Simulation summary

We ran rVV10 on CoCl2 in C2/m and found that its volume per atom is 20.7 A^3/atom. As measured, CoCl2 (R-3m) has a volume of 21.09 Å³/atom (diffraction).